Computed values

Crystal  Symmetry  System  measured  Theory  Remark  Result
ordered In₀.₅Al₀.₅N  #156  -  -  optB88-vdW  without LO-TO splitting  highest zone-center phonon frequency 694 cm⁻¹
PtCu₄  #71  -  -  DFT (PBEsol)  -  lattice constant a 2.664 Å; lattice constant b 3.521 Å; lattice constant c 12.98 Å; density 12.26 g/cm³; mean distance to the nearest neighbour 2.511 Å
spinel magnesium gallate  -  under biaxial strain of -3% in the (001) plane, other dimensions fixed  -  DFT (PBEsol)  doubtful  hole mass (harmonic mean over directions) 1.361 m_e
nickel  #225  -  shear modulus 77 GPa, Young's modulus 210 GPa (approximate), C11 244 GPa (single crystal, 298 K), C12 150 GPa (rounded values), C44 123.5 GPa (10 MHz pulse-echo), Poisson's ratio 0.31 (293 K)  ADP (force field)  -  shear modulus (Hill average) 85.37 GPa; Young's modulus (Hill average) 221.3 GPa; elastic constant C11 242.1 GPa; elastic constant C12 150.7 GPa; elastic constant C44 129.5 GPa; Poisson's ratio (Hill average) 0.296
Sr₃AlN₃  #176  -  -  PBE0@PBE  -  calculated band gap 2.1 eV
PbSi4CGe4  Cm  -  -  PBEsol+SOC  doubtful  density of states within about 0.2 eV of the Fermi level 0.081 states/eV per atom
V₅CN₄  #166  under biaxial strain of +2% in the (112̄0) plane, other dimensions fixed  -  DFT (r2SCAN)  -  calculated band gap 0.0 eV
CuSn₄  #68  under biaxial strain of +2% in the (001) plane, other dimensions fixed  -  DFT (PBE)  doubtful  density of states within about 0.2 eV of the Fermi level 0.446 states/eV per atom
LuTaO4  Pnc2  -  -  HSEsol  doubtful: it includes the strain energy of another functional's geometry  energy relative to the P2/c order 37.95 meV/atom
Zr₃Al₃C₅  #194  -  -  PET-OMAD-S (machine-learned potential)  -  volume 12 Å³ per atom
BaSrNI  R3m  -  -  DFT (PBE)  -  bulk modulus 38 GPa
ScInN2  R-3m  -3% uniaxial strain along [0001]  -  DFT (PBE)  -  hole mass (harmonic mean over directions) 0.596 m_e; energy relative to the unstrained cell 11.26 meV/atom; uniaxial stress, positive in tension -9.511 GPa